DFT results

[MACE-MPA-0+D3(BJ) (machine-learned potential)] CsYCdSe₃ (Cmcm): volume = 31 Å³/atom; vs measured: volume = 30.91 Å³/atom (153 K, diffraction)
[SevenNet-0 (machine-learned potential)] MgSr₂TeO₆ (P4/mmm), under 6 GPa pressure: volume = 13 Å³/atom
[PBE] PbSn4S5 (I4/mmm): volume = 26 Å³/atom
[PET-OMAD-S (machine-learned potential)] In₂Al₈P₅Sb₅ (Cm), +1.5% [010] uniaxial strain: volume = 25 Å³/atom
[PBE+U] Sr₂Mn₃O₅ (C2/m): volume = 14 Å³/atom
[PET-OMAD-S+D3(BJ) (machine-learned potential)] LaCuOTe (P4/nmm) (remark: doubtful: it relaxed to a cell whose proportions differ from the given one's by over 8%): volume = 19 Å³/atom
[optB88-vdW] cubic perovskite BaZrO₃, biaxial ε∥ = +1%, (111) plane: volume = 15 Å³/atom; vs measured: unstrained BaZrO3 (Pm-3m): volume = 14.73 Å³/atom (diffraction)
[LDA] HfZrSnS₆ (P3m1): volume = 21 Å³/atom
[PBEsol] Nb₄Te₃ (R3̄m): volume = 20 Å³/atom
[PET-MAD-S 1.6 (machine-learned potential)] rock-salt SrTe (Fm-3m): volume = 37 Å³/atom
[PBE] Te2MoO9 (P4/mmm): volume = 14 Å³/atom
[PET-OMat-S (machine-learned potential)] PbIrPAs (P3m1): volume = 25 Å³/atom
[PBE] HfSi₂O₆ (C222), under 2 GPa pressure: volume = 17 Å³/atom
[PBE] Pb₃Se₂Te (C2/m), biaxial ε∥ = +2%, (001) plane: volume = 32 Å³/atom
[rev-vdW-DF2] Ti₂SSe₂Te (P3m1), biaxial ε∥ = +1.5%, (0001) plane: volume = 23 Å³/atom
[r2SCAN] Sn6PbSi3 (Cm): volume = 31 Å³/atom
[CHGNet 0.3.0+D3(BJ) (machine-learned potential)] PaOBr₃ (C2/m): volume = 29 Å³/atom; vs measured: volume = 27.98 Å³/atom (diffraction)
[PET-OMat-S (machine-learned potential)] AuCuSn₂ (P3̄1m), +2.4% [11̄00] uniaxial strain: volume = 22 Å³/atom
[PBEsol] Ta₃AlC₂ (P6₃/mmc), -1% [0001] uniaxial strain: volume = 13 Å³/atom; vs measured: unstrained Ta3AlC2 (P63/mmc): volume = 13.32 Å³/atom (293 K, diffraction)
[PBEsol] TaRhRu2 (P4/mmm): volume = 14 Å³/atom
[PET-OMAD-S (machine-learned potential)] tetragonal SrBi₂Ta₂O₉, biaxial ε∥ = -2%, (001) plane: volume = 13 Å³/atom; vs measured: unstrained SrBi2Ta2O9 (I4/mmm): volume = 13.85 Å³/atom (diffraction)
[PET-MAD-S 1.6 (machine-learned potential)] TlAlF₄ (I4/mcm): volume = 14 Å³/atom; vs measured: volume = 14.11 Å³/atom (diffraction)
[PET-OMat-S (machine-learned potential)] L10 TiGa: volume = 16 Å³/atom
[PET-MAD-S 1.6 (machine-learned potential)] Ba2LaTaO6 (C2/m), -1% biaxial strain in the (001) plane: volume = 16 Å³/atom